Computed values

tetragonal InTi$_2$HfB [P4/mmm, No. 123] / HSE (remark: without LO-TO splitting) / maximum zone-center phonon frequency (no LO-TO splitting): 695 cm⁻¹
In4BiSb3 [I4mm], at 0.5 GPa / MACE-MPA-0 (machine-learned potential) (remark: without LO-TO splitting) / maximum zone-center phonon frequency (no LO-TO splitting): 140 cm⁻¹
orthorhombic ordered Sr$_{0.5}$Ca$_{0.5}$NbB$_4$ [Immm, No. 71] / PET-OMat-S (machine-learned potential) (remark: without LO-TO splitting) / maximum zone-center phonon frequency (no LO-TO splitting): 757 cm⁻¹
Ruddlesden-Popper SnBa$_2$O$_4$, under +4.5% shear between [001] and [100] / HSE (remark: without LO-TO splitting) / maximum zone-center phonon frequency (no LO-TO splitting): 607 cm⁻¹
monoclinic Zn$_2$As$_2$O$_7$ [C2/c, No. 15] / r²SCAN (remark: without LO-TO splitting) / maximum zone-center phonon frequency (no LO-TO splitting): 954 cm⁻¹
tetragonal Cs$_2$SeF$_2$Cl$_4$ [I4/mmm, No. 139], +2.25% strain along the [110] axis, no transverse cell relaxation / PET-MAD-S 1.6 (machine-learned potential) (remark: without LO-TO splitting) / maximum zone-center phonon frequency (no LO-TO splitting): 435 cm⁻¹
rhombohedral Ga$_2$InB$_2$Sb$_5$ [R3m, No. 160], P = 1.5 GPa / SevenNet-0 (machine-learned potential) (remark: doubtful: it relaxed to a cell whose proportions differ from the given one's by over 8%; without LO-TO splitting) / maximum zone-center phonon frequency (no LO-TO splitting): 479 cm⁻¹
orthorhombic AlV$_5$ [Cmmm, No. 65] / HSE (remark: without LO-TO splitting) / maximum zone-center phonon frequency (no LO-TO splitting): 390 cm⁻¹
monoclinic TlAuBr$_4$ [C2/m, No. 12], ε$_{biax}$ = -0.75% in the (010) plane / rVV10 (remark: without LO-TO splitting) / maximum zone-center phonon frequency (no LO-TO splitting): 223 cm⁻¹
tetragonal Sn$_4$CdS$_5$ [I4, No. 79] / GGA-PBEsol (remark: without LO-TO splitting) / maximum zone-center phonon frequency (no LO-TO splitting): 215 cm⁻¹
tetragonal GaBa$_2$O$_3$Br [P4/nmm, No. 129] / GGA-PBEsol (remark: without LO-TO splitting) / maximum zone-center phonon frequency (no LO-TO splitting): 592 cm⁻¹
orthorhombic ordered Cd$_{0.4}$Hg$_{0.6}$S$_{0.6}$Se$_{0.4}$ [Imm2, No. 44], ε$_{biax}$ = +1.2% in the (001) plane / PET-OMat-S (machine-learned potential) (remark: without LO-TO splitting) / maximum zone-center phonon frequency (no LO-TO splitting): 241 cm⁻¹
Mg3Mn3Se4Te2 [P3m1], +3% biaxial strain in the (0001) plane, other dimensions held / HSE (remark: not the ground state; without LO-TO splitting) / maximum zone-center phonon frequency (no LO-TO splitting): 293 cm⁻¹
orthorhombic NiB [Cmcm, No. 63], under +4.5% shear between [010] and [100] / r²SCAN (remark: without LO-TO splitting) / maximum zone-center phonon frequency (no LO-TO splitting): 796 cm⁻¹
BeZnTe2 [Pmn21], +2.4% uniaxial strain along [001] / r²SCAN (remark: without LO-TO splitting) / maximum zone-center phonon frequency (no LO-TO splitting): 474 cm⁻¹
tetragonal ZrTi$_4$N$_4$ [I4/m, No. 87], (001)-plane biaxial strain: -4.5%, cell clamped out of plane / GFN1-xTB (tight binding) (remark: without LO-TO splitting) / maximum zone-center phonon frequency (no LO-TO splitting): 631 cm⁻¹
tetragonal IrMo$_2$Si$_3$ [P4/mmm, No. 123], ε$_{biax}$ = +2% in the (110) plane / r²SCAN (remark: without LO-TO splitting) / maximum zone-center phonon frequency (no LO-TO splitting): 361 cm⁻¹
cubic GaCo$_2$Zn [Fm-3m, No. 225] / MACE-MPA-0 (machine-learned potential) (remark: without LO-TO splitting) / maximum zone-center phonon frequency (no LO-TO splitting): 221 cm⁻¹
monoclinic Sr$_4$GeTeI$_2$ [P2/m, No. 10], -1.5% uniaxial deformation along [100] / r²SCAN (remark: without LO-TO splitting) / maximum zone-center phonon frequency (no LO-TO splitting): 167 cm⁻¹
rhombohedral Cu$_3$AsSe$_3$S [R3m, No. 160] / r²SCAN (remark: without LO-TO splitting) / maximum zone-center phonon frequency (no LO-TO splitting): 296 cm⁻¹
triclinic Ge$_3$C$_5$ [P1, No. 1] / GGA-PBEsol (remark: without LO-TO splitting) / maximum zone-center phonon frequency (no LO-TO splitting): 1393 cm⁻¹
K3MgCdBiO6 [C2] / PET-OMat-S (machine-learned potential) (remark: without LO-TO splitting) / maximum zone-center phonon frequency (no LO-TO splitting): 498 cm⁻¹
BaRuP [P4/nmm] / MACE-MPA-0 (machine-learned potential) (remark: without LO-TO splitting) / maximum zone-center phonon frequency (no LO-TO splitting): 319 cm⁻¹
orthorhombic NbBiO$_4$ [Cmc2$_1$, No. 36] / SevenNet-0 (machine-learned potential) (remark: without LO-TO splitting) / maximum zone-center phonon frequency (no LO-TO splitting): 823 cm⁻¹ [experiment: NbBiO4 (Pnna): highest zone-centre phonon = 894 cm⁻¹ (powder, Raman scattering at room temperature)]
rhombohedral ordered BaS$_{0.5}$Se$_{0.5}$ [R-3m, No. 166] / r²SCAN (remark: without LO-TO splitting) / maximum zone-center phonon frequency (no LO-TO splitting): 190 cm⁻¹
orthorhombic AlB$_2$PAs$_2$ [Imm2, No. 44], +3.6% strain along the [010] axis, no transverse cell relaxation / PET-OMat-S (machine-learned potential) (remark: without LO-TO splitting) / maximum zone-center phonon frequency (no LO-TO splitting): 629 cm⁻¹
hexagonal GaTlSSe [P6$_3$mc, No. 186] / vdW-DF3-opt2 (remark: without LO-TO splitting) / maximum zone-center phonon frequency (no LO-TO splitting): 283 cm⁻¹
trigonal TaZr$_2$SiC$_4$ [P3m1, No. 156], (11-20)-plane biaxial strain: +3%, cell clamped out of plane / r²SCAN (remark: without LO-TO splitting) / maximum zone-center phonon frequency (no LO-TO splitting): 697 cm⁻¹
tetragonal IrMoTa$_2$ [P4/mmm, No. 123], in the unit cell of Ta$_2$MoCo / HSE (remark: doubtful: differences from other cells or methods may come from unequal k-meshes, smearings or other settings; without LO-TO splitting) / maximum zone-center phonon frequency (no LO-TO splitting): 273 cm⁻¹
LaLuCu2O2S2 [P4mm] / r²SCAN (remark: without LO-TO splitting) / maximum zone-center phonon frequency (no LO-TO splitting): 516 cm⁻¹
monoclinic Ag$_2$CO$_3$ [P2$_1$/m, No. 11], P = 2.5 GPa / r²SCAN (remark: without LO-TO splitting) / maximum zone-center phonon frequency (no LO-TO splitting): 1532 cm⁻¹
cubic NiMnTaTi [F-43m, No. 216], ε$_{biax}$ = +0.5% in the (001) plane / PET-MAD-S 1.6 (machine-learned potential) (remark: without LO-TO splitting) / maximum zone-center phonon frequency (no LO-TO splitting): 258 cm⁻¹